- (110)-oriented aluminium antimonide surface (#216), 4.4 Å thick film: optB86b-vdW electron affinity 3.9 eV [experiment: electron affinity = 3.65 eV (single crystal, (110) face, photoelectric threshold minus gap)]
- (110)-oriented ScAlN2 surface (#123), 4.3 Å thick film: PBE electron affinity 2.4 eV
- (100)-oriented BCT-zinc monoxide surface, 8.3 Å thick film: HSE06@PBE electron affinity 4.3 eV [experiment: ZnO (phase not stated): electron affinity = 4.1 eV (from conduction band level)]
- WSSe (#160), 2D slab, 4L: PBE+D3(BJ) (remark: doubtful) electron affinity 5.5 eV
- CdPbO2 (#99), 2D slab, 2L: rev-vdW-DF2 (remark: doubtful) electron affinity 2.8 eV
- (11-20)-oriented Pb5SSe2Te2 surface (#160), 4.4 Å thick film: vdW-DF-C09 electron affinity 3.4 eV
- As4Se3S3, 2D slab: PBEsol (remark: doubtful) electron affinity 3.7 eV
- (010)-oriented sodium metathioborate surface (#14), 8.2 Å thick film: LDA electron affinity 3.1 eV
- Ga3AsSb2 (I-4m2), (100) surface, 4.2 Å film: PBEsol electron affinity 4.1 eV
- beta-InSe (P63/mmc), sheet, 1 layer: LDA electron affinity 4.5 eV [experiment: InSe (layered, R3m): electron affinity = 4.45 eV (few layers)]
- (11-20)-oriented Pb4SnSe4Te surface (#160), 6.5 Å thick film: PBE electron affinity 4.0 eV
- (0001)-oriented hexagonal lanthanum sesquioxide surface (#164), 18.5 Å thick film: PBE+D3(BJ) electron affinity 1.6 eV [experiment: La2O3 (P-3m1): electron affinity = 1.9 eV]
- (010)-oriented copper silver sulfide surface (#63), 10.1 Å thick film: r²SCAN electron affinity 4.4 eV
- MgS (P63mc), (10-10) surface, 10.4 Å film: RPBE electron affinity 3.2 eV
- (110)-oriented elemental silicon surface (#206), H-terminated 7.1 Å slab: RPBE electron affinity 3.5 eV
- Sc2AlN3 (Immm), (001) surface, 9.2 Å film: LAK electron affinity 2.4 eV
- CdCl2-type cobaltous chloride, 2D slab, 4L: HSE06 electron affinity 4.1 eV
- BiSbSeTe2, neutral tellurium monovacancy (next to 2 Bi and 1 Sb) in a sheet, 20-atom host supercell: PBEsol (remark: doubtful) electron affinity 4.2 eV
- WSeTe, sheet: vdW-DF-cx (remark: doubtful) electron affinity 4.0 eV
- SnS (Pnma), (010) surface, 4.0 Å film: HSE03 electron affinity 3.8 eV [experiment: SnS (Pnma): electron affinity = 3.65 eV (single crystal, 300 K, XPS and IPES)]
- (100)-oriented potassium aluminium tetrafluoride surface (#119), 14.6 Å thick film: PBE electron affinity 2.8 eV
- (100)-oriented anti-Ruddlesden-Popper Ca4P2O surface, 4.5 Å thick film: PBEsol0 electron affinity 1.5 eV
- (001)-oriented α-cristobalite silicon(IV) oxide surface, 5.3 Å thick film: PBE+D3(BJ) electron affinity 4.2 eV [experiment: SiO2 (amorphous): electron affinity = 0.9 eV (300 K, approximate)]
- (11-20)-oriented GaAlN2 surface (#160), 7.8 Å thick film: PBE electron affinity 3.7 eV
- BeSiP2, (11-20) film, about 11 Å thick (on the ordered crystal's own axes), with Sb for the outermost P: LAK electron affinity 4.5 eV
- SiGe5 (I-4m2), (100) surface, 8.0 Å film, hydrogen-capped: HSE06@PBE electron affinity 3.0 eV
- (11-20)-oriented Ba2PCl surface (#166), 4.6 Å thick film: PBEsol electron affinity 1.6 eV
- platinum disulphide (#164), 2D slab, 2L: HSE06 electron affinity 4.6 eV
- (110)-oriented Na4H3F surface (#123), 7.2 Å thick film: LDA electron affinity 1.2 eV
- lanthanum oxide iodide (#129), 2D slab, 1-layer: revPBE+D3(BJ) electron affinity 3.0 eV
- (11-20)-oriented CuPt-ordered Ga2PAs surface (#160), 6.0 Å thick film: HSE06@PBE electron affinity 4.6 eV
- W2SSe3 (C2/m), sheet, 2 layers: optB88-vdW electron affinity 3.8 eV